Calculated properties

## RbH in I4/mmm, neutral Rb interstitial, under -2% of biaxial strain in the (001) plane, 32-atom cell
PBE+D3 results
computed widest gap in the density of states around E$_{F}$: 2.620 eV
computed energy gap between occupied and unoccupied states: 0.000 eV
expt.: undoped RbH (Fm-3m): band gap 4.91 eV (powder, optical transmission)

## tantalum(V) oxide (Ta$_{2}$O$_{5}$) in Pbam, W$_\text{Ta}$ defect, substituted fraction x = 1/8
HSE06 hybrid DFT results
computed widest gap in the density of states around E$_{F}$: 3.645 eV
computed energy gap between occupied and unoccupied states: 0.000 eV
expt.: undoped Ta2O5 (phase not stated): band gap 4.0 eV (approximate)